DFT results

In experiments on CsAuCl3 (I4/mmm), the volume is 30.49 Å³/atom (diffraction). According to r²SCAN, mixed-valence perovskite CsAuCl3 has a volume of 30.5 Å³ per atom.